Simulation summary

compound; space group; system; experiment; method; remark; net spin moment [Bohr magnetons per atom]
Cu3FeS4; I-42m; -; -; BLYP; -; 0.32
RuCo2PdNi4; P-4m2; -; -; r²SCAN; -; 1.13
GdYIn2Al4; P4/mmm, No. 123; -; -; HSE; -; 0.88
Sr2CoO3Cl; P4/nmm; spins ferromagnetic; -; r²SCAN+rVV10; doubtful: the run may have ended in a false, metastable or unconverged electronic or spin state; 0.46
MnRu2Li; Fm-3m, No. 225; -; -; GGA-PBEsol; not the ground state; 0.14
Pd3Co4Ru; Cm, No. 8; -; -; HSEsol; -; 1.40
Mn3B4; Immm, No. 71; -; -; r²SCAN-L; -; 0.82
VW3Se6Te2; P-6m2, No. 187; -; -; rev-vdW-DF2; -; 0.08
MgMnSe2; P4/mmm, No. 123; -; -; GGA-PBEsol; not the ground state; 1.18
Bi2RuNiO6; P4/mmm, No. 123; -; -; GGA-PBEsol; -; 0.25
MgCo2F6; P-31m; -; -; r²SCAN; doubtful: it relaxed to a cell whose proportions differ from the given one's by over 8%; 0.67
Ca2CoNi3; C2/m, No. 12; +2.4% [010] uniaxial strain; -; GGA-PBEsol; -; 0.00
Fe2AlB2; Cmmm; +1.8% shear strain between [100] and [001]; Fe2AlB2 (Cmmm): net moment 0.48 μB/atom (at 2 K, by magnetometry, on a single crystal); TASK; -; 0.63
Ni2Mo3O8; P63mc, No. 186; biaxially strained by -2% in the (0001) plane; -; HSE; doubtful: a label or description may not fit the structure that was computed; 0.31
FeCo2Rh; I-4m2, No. 119; same cell size and shape as FeIr2Rh; -; DFT-LDA; -; 1.70
NaCrS2; P-3m1; on the lattice of NaRhS2; -; revTPSS; -; 0.75